Simulation summary

r2SCAN run on Ca14Ac7P6NI28 (space group P3) finished: net magnetic moment μ = 0.00 μ_B/atom
r2SCAN run on Hf2NbSi2 (space group P4/mbm), (100) surface finished: workfunction = 3.98 eV
band alignment in G0W0 (on r²SCAN's bands) run on NaPrTe2(0001) surface (space group R-3m) (remark: about 1.4 eV more on a face of like energy; 4f levels left out) finished: G0W0 ionization potential = 4.43 eV, G0W0 electron affinity of the most stable surface = 2.08 eV
r2SCAN run on Ba2Ni9B6 (space group R-3c) finished: volume = 12.1 Å³ per atom [experiment: volume = 12.41 Å³/atom (diffraction)]
r2SCAN run on MgAl2Si2O8 (space group Cmce) finished: self-trapped hole (STH) binding energy = 0.82 eV, self-trapped hole level depth = 2.40 eV
PBE0 run on Ba27O26Te (space group Fm-3m) finished: crystallographic density Dx = 5.96 g/cm³, energy above the convex hull of competing phases = 64 meV atom⁻¹
r2SCAN run on Mn3Fe8Si5 (space group Pm-3m) finished: maximum atomic magnetic moment μ_max = 2.88 μ_B, saturation magnetization = 0.00 T, abs((N_↑ − N_↓)/(N_↑ + N_↓)) at EF = 0.00 %, ferromagnetic stabilization energy relative to the lowest competing magnetic order = -29 meV per magnetic atom
r2SCAN run on cubic K2SiF6 finished: crystallographic density Dx = 2.82 g/cm³, energy above the convex hull of competing phases = -73 meV atom⁻¹, energy of cohesion = 4.71 eV/atom [experiment: density = 2.665 g/cm³ (hieratite)]
r2SCAN run on Ba2Te3Se3(0 1 0) surface (space group Cm) finished: surface energy = 0.39 J m-2
r2SCAN run on LaNi3Ge3 (space group C2/m), (11-4) surface, no spin finished: workfunction = 4.17 eV
the study of doping limits (r²SCAN, against HSE06's band edges) run on La2ZnP4 (space group P21) finished: p-type doping limit above the VBM = 0.49 eV
r2SCAN run on CaHf2(CN2)2N2 (space group R-3m) finished: crystallographic density Dx = 5.92 g/cm³, energy above the convex hull of competing phases = 7 meV atom⁻¹, energy of cohesion = 6.55 eV/atom
r²SCAN+U run on CuMgVO4 (space group Cmcm), (010) surface, on: cation finished: adsorption energy of CO at a cation site = -0.83 eV, adsorption energy of H2O at a cation site = -1.05 eV, CO adsorption energy minus H2O adsorption energy on a metal/metalloid cation = 0.22 eV
r2SCAN run on La2AlO4 (space group I4/mmm) finished: formation energy = -3.39 eV/atom
r2SCAN run on Ni4Pd5 (space group Immm) finished: volume = 13.3 Å³ per atom
r²SCAN+U run on bunsenite (NiO), point defect V_Ni^{0}, nickel chemical potential at its upper limit finished: defect formation enthalpy ΔHf = 3.74 eV
the study of adsorption in HSE06+D4 (starting from r²SCAN+rVV10's structures) run on Ac2MgHfTe6(1 0 2) surface (space group P21/c) finished: CO adsorption energy (HSE06+D4) = -0.94 eV
r2SCAN run on Hf3Pt3GaSn2 (space group Imm2) finished: formation energy = -1.02 eV/atom
r2SCAN run on YWO4(0 1 0) surface (space group P2/c) finished: surface energy = 0.92 J m-2
r2SCAN run on Ti16Os16Ir16Ga15Ge (space group I-43m) finished: crystallographic density Dx = 14.67 g/cm³, energy above the convex hull of competing phases = 13 meV atom⁻¹, energy of cohesion = 6.41 eV/atom, DOS(EF) = 0.29 per eV per atom
r²SCAN+rVV10 run on CsNaSiAs2 (space group C2/m) finished: net magnetic moment μ = 0.00 μ_B/atom
r²SCAN+rVV10 run on Co2SnAs (space group P21/c) finished: volume = 14.4 Å³ per atom
r²SCAN+rVV10 run on Ru2GaP (space group P21) finished: calculated energy gap = 0.00 eV
r2SCAN run on Sr3Ni6As2P4 (space group Immm) finished: crystallographic density Dx = 5.69 g/cm³, energy above the convex hull of competing phases = 50 meV atom⁻¹, energy of cohesion = 4.33 eV/atom, DOS(EF) = 0.60 per eV per atom
r2SCAN run on ZrPt8Be4 (space group I4/mmm) finished: formation energy = -0.67 eV/atom
r2SCAN run on Ba2Ca2Ni13 (space group R-3m) finished: bulk elastic modulus = 30 GPa
r2SCAN run on TbCoGe2(1 3 1) surface (space group Cmcm), spin-paired calculation finished: workfunction = 4.14 eV
r²SCAN+D4 run on BiTeI (space group P3m1) finished: calculated offset of the lowest direct gap above the band gap Eg in a free-standing single layer = 0.35 eV, isolated-layer ionization energy IE (work function if metallic) = 6.01 eV, vacuum level difference across the freestanding monolayer = 0.40 eV, calculated band gap increase from bulk to freestanding monolayer = 0.35 eV, net magnetic moment per unit area of a freestanding monolayer = 0 μB per nm²
r2SCAN run on Hf5Ta2C6O2 (space group P-3m1) finished: crystallographic density Dx = 12.04 g/cm³, energy above the convex hull of competing phases = 82 meV atom⁻¹, energy of cohesion = 8.08 eV/atom, DOS(EF) = 0.16 per eV per atom
r2SCAN run on LaCu3O4(2 1 1) surface (space group Pm-3n) finished: surface energy = 0.75 J m-2
r²SCAN+rVV10 run on Ra5N3 (space group C2/m) finished: net magnetic moment μ = 0.00 μ_B/atom
r2SCAN run on Li2Si6O13 (space group P21/c) finished: crystallographic density Dx = 2.42 g/cm³, energy above the convex hull of competing phases = 30 meV atom⁻¹, energy of cohesion = 6.15 eV/atom